{"compound": "In3Sc2N5", "space_group": "R-3m", "method": "r2SCAN+rVV10", "computed Eg [eV]": 1.7}
{"compound": "Hg4ZnTe5", "space_group": "I-4m2", "system": "+2.25% biaxial strain in the (110) plane", "method": "GGA-PBE", "computed Eg [eV]": 0.0}
{"compound": "HfV3O8", "space_group": "P-4m2", "method": "SCAN", "computed Eg [eV]": 0.0}
{"compound": "NiAs-type NiTe", "system": "+1% biaxial strain parallel to (0001)", "method": "r²SCAN", "computed Eg [eV]": 0.0}
{"compound": "Ga4AlN5", "space_group": "I-4", "lab value": "Al0.2Ga0.8N (alloy, P63mc): band gap 3.81 eV (film, photoluminescence peak)", "method": "HSE06@PBE", "computed Eg [eV]": 3.5}
{"compound": "ScPb2TaO6", "space_group": "Pmm2", "system": "+2% biaxial strain parallel to (001)", "method": "revTPSS", "computed Eg [eV]": 2.5}
{"compound": "In3Ga5TeSe7", "space_group": "Cm", "method": "PBE+D4", "computed Eg [eV]": 0.5}
{"compound": "Al2SSe2", "space_group": "P3m1", "system": "at 3 GPa", "method": "revPBE+D3(BJ)", "computed Eg [eV]": 0.3}
{"compound": "MgHgSeTe", "space_group": "P3m1", "system": "keeping the CdHgSeTe lattice", "method": "GGA-PBEsol", "computed Eg [eV]": 0.0}
{"compound": "scheelite-type CaMoO4", "system": "-1.5% biaxial strain parallel to (001)", "lab value": "unstrained CaMoO4 (I41/a): band gap 3.87 eV (powder, optical band gap)", "method": "r²SCAN", "computed Eg [eV]": 3.8}
{"compound": "GaAl2AsSb2", "space_group": "P3m1", "system": "-1.5% biaxial strain parallel to (0001)", "method": "DFT-LDA", "computed Eg [eV]": 0.4}
{"compound": "InGaO3", "space_group": "R32", "system": "+2.4% biaxial strain in the (0001) plane", "lab value": "unstrained InGaO3 (β-Ga2O3 type, C2/m): band gap 3.3 eV (approximate)", "method": "RPBE", "computed Eg [eV]": 0.8}
{"compound": "tungstenite (WS2)", "space_group": "P63/mmc", "lab value": "band gap 1.35 eV (2H, single crystal, 300 K, indirect, optical absorption)", "method": "B3LYP", "computed Eg [eV]": 2.0}
{"compound": "In2ScAlO6", "space_group": "P-6m2", "method": "B3LYP", "computed Eg [eV]": 4.3}
{"compound": "InAlAsSb", "space_group": "Pmm2", "system": "keeping the InGaAsSb lattice", "method": "PW91", "computed Eg [eV]": 0.0}
{"compound": "SnPbSeTe", "space_group": "P4/mmm", "system": "-3% [001] uniaxial strain", "method": "GGA-PBEsol", "computed Eg [eV]": 0.0}
{"compound": "Cd4SSe3", "space_group": "Cm", "method": "DFT-LDA", "computed Eg [eV]": 0.5}
{"compound": "CaSrF2I2", "space_group": "R-3m", "method": "PBE+D3", "computed Eg [eV]": 3.4}
{"compound": "PtPd4", "space_group": "R-3m", "system": "+2% [0001] uniaxial strain", "method": "rev-vdW-DF2", "computed Eg [eV]": 0.0}
{"compound": "Ta3Hf2C5", "space_group": "C2/m", "system": "keeping the Ta3Ti2C5 lattice", "method": "GGA-PBEsol", "computed Eg [eV]": 0.0}
{"compound": "SrBeO2", "space_group": "Cmcm", "method": "HSE", "computed Eg [eV]": 5.2}
{"compound": "BaCuF4", "space_group": "Cmc21", "system": "-3% [001] uniaxial strain", "method": "r²SCAN", "computed Eg [eV]": 0.0}
{"compound": "ZrSnSe3Te", "system": "two-dimensional crystal", "method": "HSE", "computed Eg [eV]": 0.0}
{"compound": "PtCo2Ni", "space_group": "P3m1", "method": "r²SCAN", "computed Eg [eV]": 0.0}